formula & space group & case & theory & remark & result & expt. \\
\hline
HfZr3O8 & P422 & - & MS-B86bl & - & volume 11.3 Å³/atom & - \\
TaHf2S4Se2 & #156 & - & r2SCAN-L & - & density of states within about 0.2 eV of the Fermi level 0.365 states/eV per atom & - \\
C6H4Br2O2Se & Pc & at 1 GPa & MS-B86bl & - & electron effective mass 1.14 m_e & - \\
beta-WB & #63 & +2.4% biaxial strain in the (001) plane & PET-OMAD-S (machine-learned potential) & - & volume 10.5 Å³/atom & unstrained WB (I41/amd): volume 10.27 Å³/atom (diffraction) \\
N2O & #62 & at 2 GPa & PET-OMAD-S+D3(BJ) (machine-learned potential) & - & volume 12.5 Å³/atom & - \\
InB2 & #191 & - & LDA & - & volume 11.2 Å³/atom & - \\
C12H8AgN5O3 & #5 & - & TASK & doubtful & electron effective mass 3.00 m_e & - \\
Zr4NiPd3Sn4 & #42 & - & PET-OMat-S (machine-learned potential) & doubtful: it includes the strain energy of another functional's geometry & formation energy -0.39 eV/atom & - \\
TaCo2Al5 & #139 & - & HISS & - & theoretical band gap 0.00 eV & - \\
wolframite-type MnMoO4 & - & - & PBEsol & not the ground state & formation energy -1.91 eV/atom & MnMoO4 (C2/m): formation enthalpy -284.8 kcal/mol (298 K, solution calorimetry) \\
VCu & #221 & - & HSE06 & - & density of states within about 0.2 eV of the Fermi level 0.373 states/eV per atom; mean Fermi velocity 2.438 10⁵ m/s & - \\
RuAg2Cu3 & #156 & - & MS-PBEl & - & density of states within about 0.2 eV of the Fermi level 0.553 states/eV per atom; largest spin moment on one atom 0.819 μB & - \\
Mn3CoNi4 & #139 & on the lattice of Mn3PtNi4 & r2SCAN & - & magnetic moment 1.89 μB/atom & - \\
Ti3Al & #194 & - & SCAN+rVV10 & - & formation energy -0.30 eV/atom & formation enthalpy -100 kJ/mol \\
Mo3Pt3Co2 & #25 & +4.5% shear strain between [001] and [100] & PBEsol+DMFT & - & largest lasting moment of a d shell in the paramagnet 0.764 μB; largest instantaneous moment of a d shell 1.778 μB; mass enhancement of the quasiparticles 1.731 & - \\
AlBi2Se4 & #166 & on the lattice of InBi2Se4 & LDA & - & theoretical band gap 0.00 eV & - \\
CaMg & Pnma & - & PBEsol & - & density of states within about 0.2 eV of the Fermi level 0.718 states/eV per atom & - \\
BeSe2 & Pnnm & at 2 GPa & PBEsol & - & theoretical band gap 0.00 eV & - \\
Ta3Nb4Co6 & #166 & +1.5% biaxial strain in the (0001) plane & r2SCAN & - & density of states within about 0.4 eV of the Fermi level 0.975 states/eV per atom; energy relative to the unstrained cell 7.294 meV/atom; mean in-plane stress, positive in tension 5.739 GPa & - \\
C10H8FNO2S & #2 & - & r2SCAN+D3(BJ) & - & volume 10.2 Å³/atom & volume 10.51 Å³/atom (113 K, diffraction) \\
MgZnLa2In2 & #12 & - & LDA & - & theoretical band gap 0.00 eV & - \\
Hf2RuPdBi2 & I-42d & - & PBEsol & - & volume 21.5 Å³/atom & - \\
ZnAu2Ga & #194 & - & LDA & doubtful: it includes the strain energy of another functional's geometry & formation energy -0.16 eV/atom & - \\
Cd3GeS3Te & #38 & on the lattice of Cd3SnS3Te & HSE06 & - & theoretical smallest direct gap 1.021 eV & - \\
Ti4Mo3 & Cm & -2% biaxial strain in the (010) plane & PBEsol & - & volume 15.3 Å³/atom & - \\
Ba2AgAuIn & #44 & - & vdW-DF2 & doubtful: it relaxed to a cell whose proportions differ from the given one's by over 8% & theoretical band gap 0.00 eV & - \\
CuSn2 & Fm-3m & - & HSE06 & - & formation energy 0.06 eV/atom & - \\
Co7Pt & #225 & - & PBEsol & - & volume 11.2 Å³/atom & - \\
C2H6N10O2 & P-1 & - & rVV10 & without LO-TO splitting & highest zone-center phonon 2903 cm-1 & - \\
W3MoO12 & #107 & -2.4% uniaxial strain along [100] & evGW0@r2SCAN & - & theoretical smallest direct gap 1.270 eV; median energy of the optical transitions 5.830 eV & - \\
bcc Sn & Im-3m & at 3 GPa & LDA & - & theoretical band gap 0.00 eV & Sn (α) at ambient pressure: band gap 0.0 eV (0 K, direct) \\
BaPdSb2 & #63 & - & WC & doubtful & density of states within about 0.2 eV of the Fermi level 0.316 states/eV per atom & - \\